Computed values

DFT (LDA) run on Ca1 Mg3 in P6_3/mmc (remark: doubtful: it includes the strain energy of another functional's geometry) finished: ΔH_f = -0.1 eV atom⁻¹
r²SCAN+rVV10 run on NiPS in P3m1 finished: average volume per atom = 15 A^3/atom [lab value: NiPS (P213): volume 14.16 Å³/atom (diffraction)]
TM run on Bi1 O5 V1 in C2/c finished: calculated band gap E_g = 1.0 eV
PBEsol+D3(BJ) run on B1 CdS, under uniaxial strain of -0.5% in the [111] direction finished: strain energy E_s = 0.172 meV/atom, uniaxial stress (tension positive) = -0.459 GPa